When Sr₂ZnCdO₂Se₂ (Cm, monoclinic) is calculated with DFT (PBEsol), the ε(0) is 11.1.
When WC-type ZrS (P6̄m2, hexagonal) is calculated with HSE06 hybrid DFT (remark: without LO-TO splitting), the maximum zone-center phonon frequency (no LO-TO splitting) is 334 cm^-1.
We ran r2SCAN meta-GGA on defect chalcopyrite MgGa₂Se₄ and found that its ε(0) is 8.7.
We ran SevenNet-0 (machine-learned potential) on Ti3Cu2 (I4/mmm) and found that its lowest zone-center optical phonon frequency (negative if imaginary) is 129.7 cm^-1.
We ran DFT (PBEsol) on Pb₄CdSTe₄ (R3m, rhombohedral) (+3.6% shear, axes [112̄0] and [11̄00]) and found that its strain energy is 2.530 meV/atom and its τ is 0.746 GPa.
We ran r2SCAN meta-GGA on AcBr₂I (Cmcm, orthorhombic) and found that its lowest zone-center optical phonon frequency (negative if imaginary) is 40.18 cm^-1, its ⟨ε_∞⟩ is 4.274 and its isotropically averaged refractive index n(λ → ∞) is 2.067.
As measured, Mg2GeO4 (Fd-3m) has a volume of 10.01 Å³/atom (diffraction). When Mg₂GeO₄ (I4̄2d, tetragonal) is calculated with DFT (PBEsol), the cell volume per atom is 12.1 Å³ per atom.
When PdNiIn₂ (P4/mmm, tetragonal) is calculated with DFT-LDA, the N(E) within ~0.2 eV of E_F is 0.363 states/eV per atom and the average Fermi velocity is 8.381 10⁵ m/s.
We ran DFT (PBEsol) on Ca3As2 (P-3m1) and found that its cell volume per atom is 27.1 Å³ per atom.
We ran DD-r2SCANH on Mg₅ZnO₆ (P3̄m1, trigonal) and found that its calculated band gap is 7.16 eV.
When Cs₃F₂Cl (P3̄m1, trigonal) is calculated with HSE06 hybrid DFT, the calculated band gap is 6.29 eV.
We ran v2-sregTM on Sc₂MnFeAu₈ (I4/mmm, tetragonal) and found that its N(E) within ~0.4 eV of E_F is 0.491 states/eV per atom, its spin polarization around the Fermi energy is -24.49 % and its max. atomic spin moment m_s is 4.022 μB.
We ran rVV10 on CaGe₂AsP (P2/m, monoclinic) and found that its cell volume per atom is 22.9 Å³ per atom.
We ran DFT (PBEsol) on GaAl₄P₅ (I4̄, tetragonal) and found that its polycrystalline shear wave velocity is 4.163 km s⁻¹ and its θ_D from elastic constants is 504.8 K.
When YZn₃As₃ (P6₃/mmc, hexagonal) is calculated with r2SCAN meta-GGA, the calculated band gap is 0.41 eV.
We ran HSE06 hybrid DFT on ilmenite-type NaMnCl₃ (biaxially strained by -1.5% in the (112̄0) plane) (remark: without LO-TO splitting) and found that its maximum zone-center phonon frequency (no LO-TO splitting) is 242 cm^-1.
When B₅N₄As (I4̄, tetragonal) (same cell size and shape as B₅N₄P) is calculated with HSE06 hybrid DFT, the calculated direct gap E_g,dir is 4.600 eV.
We ran WC on MoCu₃ (Pm3̄m, cubic) (remark: not the ground state) and found that its total magnetic moment per atom is 0.37 μ_B/atom.
When Hf₂RuAu (Fm3̄m, cubic) (same cell size and shape as Hf₂RuCu) is calculated with HSE06 hybrid DFT, the calculated band gap is 0.00 eV.
When Be2Zn3CdSe3STe2 (P1) is calculated with r2SCAN+SOC, the cell volume per atom is 22.9 Å³ per atom.
When Pt₂GeSi (Cm, monoclinic) (same cell size and shape as Sn₂GeSi) is calculated with HSE06 hybrid DFT (remark: doubtful), the average Fermi velocity is 7.557 10⁵ m/s.
When Ba₃BSbO₃ (P6₃/mmc, hexagonal) is calculated with DFT (PBEsol) (remark: doubtful), the hole effective mass (harmonic mean over directions) is 0.618 m_0.
When RbMgBiBr₆ (P312, trigonal) is calculated with r2SCAN0, the calculated direct gap E_g,dir is 5.419 eV.
We ran revTPSS on Hf₂O (P3̄m1, trigonal) and found that its N(E) within ~0.2 eV of E_F is 0.240 states/eV per atom and its average Fermi velocity is 6.574 10⁵ m/s.